## CsAlCl4 (Pnma), neutral Cl vacancy (site 1 of 3), 24-atom cell
HSE06 results
mean outward relaxation of the nearest neighbours around the defect: -0.125 Å
maximum atomic displacement in the host lattice: 0.304 Å

## Cd3Zn2S3Te2 (Cm, No. 8)
PBEsol results
remark: without LO-TO splitting
highest-frequency Γ mode without LO–TO splitting: 304 cm^-1

## chalcopyrite AgGaSe2 (I-42d, No. 122), titanium replacing gallium, 1 in 8
r2SCAN results
unit-cell parameter a: 6.003 Å
c-axis lattice parameter: 11.11 Å
average distance from the dopant site to its 4 nearest neighbors: 2.472 Å
change in average atomic volume: 0.538 %

## Cs2NaFeCl6 double perovskite(110) surface (Fm-3m, No. 225), 10.9 Å film
HSE06 results
theoretical band gap: 2.67 eV
lab value: bulk Cs2NaFeCl6 (Fm-3m): band gap 2.07 eV

## indium gallium aluminum antimonide (In2Ga2Al3Sb7) (P1, No. 1), tellurium replacing antimony (site 3 of 7), 1 in 14
PET-OMAD-S (machine-learned potential) results
ΔE_sub: -0.31 eV

## Ca2BN2F (Pnma), (001) surface, 14.9 Å film
WC results
remark: doubtful: it includes the strain energy of another functional's geometry
surface formation energy: 0.94 J/m^2

## K2Al2As2O (P-1, No. 2)
PBEsol results
remark: doubtful
electron effective mass: 0.31 m_0

## ZrS2Br2, neutral sulfur on the bromine site in a sheet, 30-atom cell, from the pure elements
HSE06 results
E_form: 2.00 eV

## intermetallic Ag4Zn3 (Cmmm, No. 65), neutral silver monovacancy (15-fold site), 28-atom cell, Zn-rich
PET-MAD-S 1.6 (machine-learned potential) results
E_form: 0.88 eV

## manganese gallium sulfide (MnGa2S4) (I-4, No. 82), lead replacing gallium (site 1 of 2), 1 in 10
PBEsol results
net spin magnetization integrated over the cell: 24 μ_B
max. atomic spin moment m_s: 4.163 μ_B

## intermetallic HfTa2Mn3, thin film exposing the (110) face, about 9 Å thick, with Re for the outermost Mn
PBEsol results
work function φ: 4.90 eV

## intermetallic Y10CdAg (I4/mmm, No. 139)
r2SCAN results
ρ: 5.007 g/cc
mean nearest-neighbour distance: 3.391 Å
unit-cell parameter a: 5.101 Å
c-axis lattice parameter: 28.28 Å
Ag–neighbour distance averaged over the 8 closest atoms: 3.188 Å
Cd–neighbour distance averaged over the 8 closest atoms: 3.188 Å

## zirconium titanium niobium nitride (Zr4Ti2NbN7) (R-3m, No. 166)
MACE-MPA-0 (machine-learned potential) results
C44: 154.8 GPa
ν_H: 0.293

## YGe2NbO8 (I-4m2, No. 119), silicon replacing germanium (site 1 of 2), 1 in 8
PBEsol results
ΔE_sub: -3.38 eV

## potassium platinum fluoride (KPtF6) (R-3m, No. 166), strontium replacing potassium, 12.5% Sr
r2SCAN results
electronic DOS in a window of about ±0.4 eV centered on the Fermi energy: 0.889 states/eV per atom

## Cu2ZnSnSe4 (I-42m), Cd substituting for Cu, 1 in 8
HSE06 results
remark: doubtful
theoretical largest spacing between adjacent energy levels near the Fermi level: 0.425 eV
lab value: undoped Cu2ZnSnSe4 (tetragonal, I-4): band gap 1.0 eV

## titanium nickel antimonide (TiNiSb) (F-43m, No. 216), tin replacing antimony, 1 in 8
PBEsol results
electronic DOS in a window of about ±0.4 eV centered on the Fermi energy: 1.206 states/eV per atom

## BaRuIrAs2 (I-4m2), (100) surface, 4.1 Å film
PBEsol+DMFT results
long-time d-shell moment in the paramagnet (maximum over sites): 0.112 μ_B
largest instantaneous d-electron local moment: 1.487 μ_B
ratio of the quasiparticle effective mass to the band mass: 1.072

## intermetallic LaRhNiAl2 (P4/nmm, No. 129)
MACE-MPA-0 (machine-learned potential) results
ΔE_f: -0.73 eV per atom

## CaMnF6 (C2/m), (100) surface, 11.7 Å film
optPBE-vdW results
electron affinity: 6.28 eV

## sodium mercury fluoride (Na2HgF4) (C2/m, No. 12), (010)-oriented surface, 8.5 Å film
PBEsol results
surface formation energy: 0.41 J/m^2

## intermetallic Mg5VRh6 (Cmmm, No. 65)
PET-MAD-S 1.6 (machine-learned potential) results
ΔE_f: -0.56 eV per atom

## tetragonal BaWO4
WC results
VRH shear modulus G: 25.23 GPa
E_VRH: 66.92 GPa
C11: 97.58 GPa
C12: 61.51 GPa
C13: 45.39 GPa
C33: 84.31 GPa

## intermetallic ZrCu6Ga6 (C2/m, No. 12), neutral gallium on the copper site (site 1 of 2), 26-atom cell, from the pure elements
r2SCAN results
E_form: 0.64 eV